1. ordered LuTe₀.₅S₀.₅ in No. 160: optB88-vdW bulk modulus K 83 GPa
2. hexagonal MgB₂: PBEsol bulk modulus K 151 GPa; vs lab value: bulk modulus = 142.5 GPa (ceramic, resonant ultrasound spectroscopy)